Computed values

Calculations on CrP4 (C2/c) with GGA-PBEsol yield a magnetic moment per atom of 0.00 Bohr magnetons per atom. With optB86b-vdW, we obtain for orthopyroxene-type MnGeO<sub>3</sub> (remark: in its own antiferromagnetic order) a magnetic moment per atom of 0.00 Bohr magnetons per atom. With B3LYP, we obtain for A15 Ti<sub>3</sub>Au a magnetic moment per atom of 0.01 Bohr magnetons per atom. With BEEF-vdW, we obtain for rhombohedral Ni<sub>3</sub>S<sub>2</sub> a magnetic moment per atom of 0.00 Bohr magnetons per atom. With HSE06+D3, we obtain for C14 TaMn<sub>2</sub> (remark: in its own antiferromagnetic order) a magnetic moment per atom of 0.00 Bohr magnetons per atom. With r2SCAN meta-GGA, we obtain for CuSiO<sub>3</sub>·H<sub>2</sub>O dioptase (remark: in its own antiferromagnetic order) a magnetic moment per atom of 0.00 Bohr magnetons per atom. With r2SCAN meta-GGA, we obtain for L12-ordered Mn<sub>3</sub>Ir a magnetic moment per atom of 0.93 Bohr magnetons per atom. Calculations on rock-salt NbC (Fm-3m) with OFR2 yield a magnetic moment per atom of 0.00 Bohr magnetons per atom. Calculations on Mo<sub>5</sub>Ge<sub>3</sub> (P6<sub>3</sub>/mcm) with LAK yield a magnetic moment per atom of 0.29 Bohr magnetons per atom. With HSE06 hybrid DFT, we obtain for hexagonal MnAs a magnetic moment per atom of 2.00 Bohr magnetons per atom. As measured, it has a saturation moment per atom of 1.7 μB (NiAs type, extrapolated to 0 K, magnetization). With HSEsol, we obtain for alpha-Co (P6<sub>3</sub>/mmc) a magnetic moment per atom of 1.85 Bohr magnetons per atom. Experimentally, Co (P63/mmc) has a saturation moment per atom of 1.715 μB (hexagonal, near 0 K). Calculations on B19 TiPt (Pmma) with revPBE yield a magnetic moment per atom of 0.00 Bohr magnetons per atom. With revPBE, we obtain for Co<sub>2</sub>B (I4/mcm) a magnetic moment per atom of 0.73 Bohr magnetons per atom. As measured, Co2B (I4/mcm) has a saturation moment per atom of 0.5222 μB (single crystal, easy-axis spontaneous magnetization from Arrott-Belov plots). With MS2, we obtain for PbFeO(BO3) (Pnma) (remark: in its own antiferromagnetic order) a magnetic moment per atom of 0.00 Bohr magnetons per atom. With BEEF-vdW, we obtain for KEuGeS<sub>4</sub> (P2<sub>1</sub>) a magnetic moment per atom of 0.86 Bohr magnetons per atom. Calculations on hexagonal YMnO<sub>3</sub> (P6<sub>3</sub>cm) with HSEsol yield a magnetic moment per atom of 0.27 Bohr magnetons per atom. Experiment gives YMnO3 (hexagonal, P63cm) a saturation moment per atom of 0.04 μB (in a saturating field, average per Mn over oxygen-deficient strained film on Al2O3 with coexisting ferromagnetic and antiferromagnetic regions, SQUID magnetometry).